Q: What does GGA-PBEsol give for WSi₅C₆ (space group C222)?
A: The density of states N(E) averaged over approximately E_F ± 0.4 eV is 0.397 states/eV per atom, the Voigt–Reuss–Hill shear modulus is 116.9 GPa, the isotropic Young's modulus in the Voigt–Reuss–Hill (VRH) scheme is 296.6 GPa, the Voigt-Reuss-Hill Poisson ratio ν_VRH is 0.269, the polycrystalline longitudinal sound velocity is 8.560 km/s and the isotropic aggregate V_S is 4.814 km/s.

In the lab, HfPtSi (Pnma) shows a volume of 15.91 Å³/atom (diffraction).
Task: estimate the LDA result for HfPtSi (space group P6₃mc).
Answer: average volume per atom 16.3 Å3/atom